Calculated properties

## Sb2Cl3I3 [P31m], sheet, 1 layer
PBE0@PBE results
calculated minimum direct energy gap: 4.028 eV

## sphalerite-type CdSe (1 1 0), film 13.2 angstroms in thickness
HSE06@PBE results
calculated minimum direct energy gap: 1.809 eV
experiment: bulk CdSe (zincblende, F-43m): band gap 1.67 eV

## In3Ga2As5 [Cm], (010) surface, 8.5 Å film
DFT (PBE) results
calculated minimum direct energy gap: 0.892 eV

## SnS2 (0 0 1) [Fd-3m, cubic], film 10.4 angstroms in thickness
HSE06@PBE results
calculated minimum direct energy gap: 1.788 eV
experiment: bulk SnS2 (P-3m1): smallest direct gap 2.88 eV (optical measurement)

## LaOI [P4/nmm], sheet, 2 layers
hybrid DFT (HSE06) results
calculated minimum direct energy gap: 4.669 eV
experiment: bulk LaOI (P4/nmm): band gap 4.82 eV (powder, diffuse reflectance)

## ordered SnTe0.25S0.75Se [P3m1, trigonal], two-dimensional structure, 2-layer stack
HSE06@PBE results
calculated minimum direct energy gap: 1.300 eV

## WMo2S6 [Cm, monoclinic], two-dimensional structure, 1L
HSE06@PBE results
calculated minimum direct energy gap: 2.405 eV

## Pb3CdS4 [R-3m, rhombohedral]
DFT (PBE) results
calculated minimum direct energy gap: 0.719 eV

## SnSiGe (0 1 0) [Cm, monoclinic], 8.4 Å slab, dangling bonds saturated with H
DFT (PBE) results
calculated minimum direct energy gap: 1.278 eV

## Janus SnSSe [P3m1]
HSE06@PBE results
calculated minimum direct energy gap: 1.999 eV

## ordered Rb0.5K0.5Br0.5I0.5 (1 1 0) [P4/mmm, tetragonal], film 7.1 angstroms in thickness
PBE+D3(BJ) results
calculated minimum direct energy gap: 4.136 eV

## HfNF [P-1, triclinic]
HSE06@PBE results
calculated minimum direct energy gap: 4.286 eV

## chalcopyrite CuInSe2 (1 1 0) [I-42d, tetragonal], film 8.3 angstroms in thickness
PBE+D3 results
calculated minimum direct energy gap: 0.621 eV
experiment: bulk CuInSe2 (chalcopyrite, I-42d): band gap 1.04 eV

## Ga2AlAs3 (11-20) [P3m1, trigonal], film 10.2 angstroms in thickness
hybrid DFT (HSE06) results
calculated minimum direct energy gap: 1.849 eV

## Na3AsS4 (0 0 1) [P-421c, tetragonal], film 18.0 angstroms in thickness
HSE06@PBE results
calculated minimum direct energy gap: 2.721 eV

## CdSnO3 (1 0 0) [C2/m, monoclinic], film 11.6 angstroms in thickness
DFT (r2SCAN) results
calculated minimum direct energy gap: 1.270 eV
experiment: bulk CdSnO3 (Pnma): band gap 3.0 eV (powder)

## ordered Ge0.5Si0.5P [Cm, monoclinic], two-dimensional structure, 1L
PBE+D3(BJ) results
calculated minimum direct energy gap: 1.647 eV

## ordered H2Cd0.5Zn0.5O2 [P2/m, monoclinic], two-dimensional structure, 2-layer stack
PBEsol+D3 results
calculated minimum direct energy gap: 2.240 eV

## ordered Si0.5Sn0.5 (0 1 0) [Amm2, orthorhombic], 6.4 Å slab, dangling bonds saturated with H
DFT (PBE) results
calculated minimum direct energy gap: 0.386 eV

## Ga5AlN6 (10-10) [P31m, trigonal], film 4.8 angstroms in thickness
HSE06@PBE results
calculated minimum direct energy gap: 2.568 eV

## Ga2PAs [R3m]
HSE06+D3(BJ)-ATM results
calculated minimum direct energy gap: 2.011 eV
experiment: GaP0.5As0.5 (alloy, F-43m): smallest direct gap 2.04 eV (polycrystal, 1e+17 carriers per cm³, 300 K, electroreflectance)

## AgGaO2 (11-20) [P3m1, trigonal], film 6.4 angstroms in thickness
DFT (PBE) results
remark: doubtful: the cells may differ in a second way, such as a distortion that only some of them made, so their differences needn't come from the stated change
calculated minimum direct energy gap: 0.845 eV
experiment: bulk AgGaO2 (β, cristobalite structure, Pna21): band gap 2.18 eV

## double perovskite Ba2YNbO6 (1 1 0), film 5.9 angstroms in thickness
HSE06@PBE results
calculated minimum direct energy gap: 3.726 eV
experiment: bulk Ba2YNbO6 (Fm-3m): band gap 3.8 eV (powder, diffuse reflectance)

## ordered In0.5Al0.5N, (010)-cut slab, thickness ≈ 12 Å, indices referred to the ordered cell
HSE06@PBE results
calculated minimum direct energy gap: 2.225 eV